DFT results

MgZn2Cl6 [C2/m], under biaxial strain of -1.5% in the (001) plane by rVV10 (remark: doubtful) => harmonic mean of the directional hole effective masses 1.465 m_e
delta-AuSn by r2SCAN+SOC => mean atomic volume 22.8 Å3/atom [measured: volume 22.35 Å³/atom (diffraction)]